lonsdaleite (C) (space group P63/mmc), at 4 GPa by PBE0@PBE => calculated smallest direct gap 7.004 eV [experiment: C (diamond, Fd-3m) at ambient pressure: smallest direct gap 7.3 eV (Γ25'v to Γ15c)]
InAlO3, atomically thin sheet, on the lattice of GaAlO3 by HSEsol => calculated smallest direct gap 2.759 eV
Ca2BiTaO6 (space group I4/m) by r2SCAN => calculated smallest direct gap 2.883 eV
lead(II) bromide (space group P42/mnm) by HSE06@PBE => calculated smallest direct gap 3.378 eV [experiment: PbBr2 (Pnma): band gap 4.1 eV (8 K, two-photon excitation spectroscopy)]
SrPbSiGeO6 (space group Pmmm), -1.5% biaxial strain in the (001) plane by PBE+D3 => calculated smallest direct gap 1.409 eV
LiCoOSe (space group R3m) by PBEsol => calculated smallest direct gap 0.649 eV
ordered In0.4Al0.6As0.8Sb0.2 (space group R3m), +1.6% uniaxial strain along [11-20] by PBE => calculated smallest direct gap 0.262 eV
gallium(II) telluride, atomically thin sheet by LDA => calculated smallest direct gap 1.494 eV
high quartz (silicon dioxide), +2.4% biaxial strain in the (0001) plane by PBE => calculated smallest direct gap 5.859 eV [experiment: unstrained SiO2 (P42/mnm): optical gap 8.75 eV (single crystal, 290 K, optical absorption threshold)]
ordered In2S1.5Se1.5 (space group P2/m), -1.5% biaxial strain in the (001) plane by r2SCAN+D4 => calculated smallest direct gap 0.649 eV
Cd5ZnS2Se4 (space group P3m1) by r2SCAN+D3(BJ) => calculated smallest direct gap 1.177 eV
wurtzite gallium(III) arsenide, +3.6% uniaxial strain along [0001] by B3LYP => calculated smallest direct gap 1.246 eV [experiment: unstrained GaAs (sphalerite, F-43m): band gap 1.43 eV (at Γ)]